| crystal | space group | method | cell volume per atom [Å^3/atom] | expt. |
|---|---|---|---|---|
| Fr3YLu2S6 | C2/m | HSE06 | 29.1 | - |
| Ni2AuZn | Pmmn | PBEsol | 12.6 | - |
| Ca8Cu3Ni | Pm | r²SCAN | 30.2 | - |
| Ta2Rh3 | #43 | r²SCAN | 15.4 | - |
| LaIrAl2 | #63 | PBEsol | 20.1 | - |
| Fe3Co3Pt2 | #69 | EAM (force field) | 11.9 | - |
| Ba4CuZn | P4/mmm | r²SCAN | 42.2 | - |
| LaCuIrGe2 | #119 | PBEsol | 18.1 | - |
| Sc10SbAs7Se2 | #6 | r²SCAN | 21.0 | - |
| Pd3Ga | #194 | HSE06 | 14.7 | - |
| Sr2AgAl | P21/m | r²SCAN | 32.9 | - |
| Hf2WTiO8 | #35 | PBEsol | 11.7 | - |
| Sc2Pt2In | #127 | PBEsol | 18.6 | - |
| Zn4Si4Bi6SbP | #1 | PBEsol | 28.0 | - |
| SnSi2O6 | #21 | HSE06 | 16.2 | - |
| Sr3Au2Pb4 | #12 | MACE-MPA-0 (machine-learned potential) | 31.3 | - |
| Sr2LaO3 | #12 | MACE-MPA-0 (machine-learned potential) | 18.1 | - |
| SrS2O | #41 | MS1 | 23.8 | - |
| strontium carbonate | #155 | HSE06 | 14.6 | SrCO3 (Pnma): volume 12.76 Å³/atom (diffraction) |
| Rh2AgSn4 | R-3m | PBEsol | 20.8 | - |
| Ag2AlGaSe4 | #7 | PET-OMAD-S (machine-learned potential) | 24.2 | - |
| NaHS | Pmc21 | PET-OMAD-S (machine-learned potential) | 21.6 | - |
| ramsdellite titania | #62 | LDA | 10.9 | volume 11.43 Å³/atom (diffraction) |
| ordered ScTe0.5S0.5 | #160 | PET-OMAD-S (machine-learned potential) | 20.4 | - |
| Co3Ni | Pm-3m | CHGNet 0.3.0 (machine-learned potential) | 10.9 | - |
| Mg4ZnGa | #123 | r²SCAN+rVV10 | 19.4 | - |
| Mg5Rh6Te | #65 | PBEsol | 14.9 | - |
| Ca4SnTe5 | #139 | PBEsol | 31.3 | - |
| ZrPd2Si2 | #36 | PET-OMAD-S (machine-learned potential) | 15.6 | - |
| Mn2Fe2NiPd2 | #107 | r²SCAN | 12.9 | - |
| Sc3GaO | #63 | r²SCAN | 16.7 | - |
| Ta5WSn2 | #115 | MACE-MPA-0 (machine-learned potential) | 18.2 | - |